Calculations on K3F2Br in Immm (uniaxial strain ∥ [100]: +1.5%) with SG4 yield an ε_s of 6.5. Calculations on Ba2MgCdZn2Se6 in C2/m with DFT-PBEsol yield an ε_s of 16.0. Calculations on CsH2N in Cm ((100)-plane biaxial strain: -1%) with DFT-PBEsol yield an ε_s of 18.8. With DFT-r2SCAN, we obtain for LiH in R3m ((0001)-plane biaxial strain: -1.5%) an ε_s of 12.2. Experiment gives unstrained LiH (Fm-3m) a static permittivity of 12.9.